Simulation summary

## titanium dioxide [P63/mmc, #194]
optB88-vdW results
calculated VBM–CBM gap: 3.31 eV
experimental value: TiO2 (phase not stated): band gap 3.0 eV (298 K)

## HgZnSe2 [Cm], +1.5% uniaxial strain along [11-20]
BEEF-vdW results
E(ε) − E(0): 0.697 meV atom⁻¹
σ (uniaxial, tension positive): 0.617 GPa

## Co6BGa2 [P-62m, #189], spin polarization neglected
DFT-PBEsol results
V/N: 10.4 Å³/atom

## CaSrNI [P63mc, #186]
DFT-HSE06 results
shear sound speed (polycrystalline): 2.574 km s⁻¹
Debye temperature from elastic constants: 291.5 K

## ScTaN2O [P4mm], at 10 GPa
HSE12s+SOC results
electron band mass: 0.28 m_0

## Mn2BaPSb [I4mm, #107], AFM stacking of FM (110) layers
DFT-PBEsol results
spin polarization near the Fermi level: -22.59 %
highest spin magnetic moment among all atomic sites: 2.673 Bohr magnetons
ΔE vs. FM start: 66.28 meV per Mn atom

## In3Pt2 [P-3m1, #164]
DFT-PBEsol results
DOS near EF (about ±0.2 eV): 0.243 states/eV per atom
polycrystalline shear modulus in the Voigt-Reuss-Hill approximation: 44.60 GPa
modulus of elasticity (Hill average): 120.0 GPa
elastic stiffness coefficient c11: 178.8 GPa
elastic stiffness coefficient c12: 107.6 GPa
elastic stiffness coefficient c13: 91.53 GPa

## C4H12Br6O4Ta2 [P-1, #2], under 1 GPa pressure
HSE12+SOC results
calculated minimum direct band gap: 3.930 eV

## Pd7Mo [I4/mmm, #139]
DFT-HSE06 results
DOS near EF (about ±0.2 eV): 0.637 states/eV per atom
polycrystalline shear modulus in the Voigt-Reuss-Hill approximation: 74.63 GPa
modulus of elasticity (Hill average): 198.4 GPa
elastic stiffness coefficient c11: 272.9 GPa
elastic stiffness coefficient c12: 159.6 GPa
elastic stiffness coefficient c13: 157.1 GPa

## TeAsI [P21/m, #11], (100) biaxial strain, ε = +2.4%
HSE06+D3 results
calculated minimum direct band gap: 1.296 eV
E(ε) − E(0): 5.415 meV atom⁻¹
average of the two in-plane principal stresses (tension taken as positive): 1.035 GPa

## Bi2Te3-type indium(III) telluride
r2SCAN+D3(BJ) results
heat of formation: -0.37 eV atom⁻¹
experimental value: In2Te3 (F-43m): formation enthalpy -45.8 kcal/mol (298 K)

## scandium monotelluride [P63/mmc, #194], (0001) biaxial strain, ε = +1%
LDA (VWN) results
DOS near EF (about ±0.2 eV): 0.627 states/eV per atom

## BiAuS2 [R-3m, #166]
DFT-PBEsol results
calculated VBM–CBM gap: 0.00 eV

## NaGe6 [Cmcm, #63]
HISS results
DOS near EF (about ±0.4 eV): 0.263 states/eV per atom

## Ge3PbC4 [Pm, #6]
GFN1-xTB (tight binding) results
DOS near EF (about ±0.2 eV): 0.304 states/eV per atom

## Pd3Co [Cmmm, #65]
DFT-PBEsol results
magnetic moment per atom: 0.76 μB/atom
experimental value: Pd3Co (alloy, Fm-3m): saturation moment per atom 0.85 μB (magnetic induction)

## SrHgAs [P-6m2], on the lattice of SrAuAs
DFT-HSE06 results
calculated VBM–CBM gap: 0.00 eV

## Ag3Au8 [C2/m, #12], (001) biaxial strain, ε = +3%
DFT-r2SCAN results
lattice constant a: 9.520 angstrom
b: 4.222 angstrom
c lattice constant: 9.957 angstrom
ρ: 16.20 g cm⁻³
mean distance to the closest neighbouring atom: 2.855 angstrom
shortest Ag–X distance (X in the first shell): 2.861 angstrom

## Mg6Mo [Fm-3m, #225]
DFT-HSE06 results
DOS near EF (about ±0.2 eV): 0.578 states/eV per atom

## CrBrI2 [Ama2]
DFT-HSE06 results
remark: not the ground state
calculated VBM–CBM gap: 1.63 eV

## GeSi2O6 [C222, #21]
GLLB-SC results
calculated VBM–CBM gap: 8.17 eV

## Co2Ag2In3Sb3 [P3m1, #156], in the unit cell of In3Cu2Co2Sb3
PET-OMat-S (machine-learned potential) results
elastic stiffness coefficient c44: 42.90 GPa
Poisson's ratio νH in the Hill approximation: 0.379
polycrystalline longitudinal elastic wave velocity vl: 4.084 km s⁻¹
shear sound speed (polycrystalline): 1.803 km s⁻¹
Debye temperature from elastic constants: 223.4 K

## MoWNbTa [Imm2, #44]
PET-MAD-S 1.6 (machine-learned potential) results
bulk modulus: 166 GPa

## Co2V2O7 [C2/c]
PET-OMat-S (machine-learned potential) results
bulk modulus: 79 GPa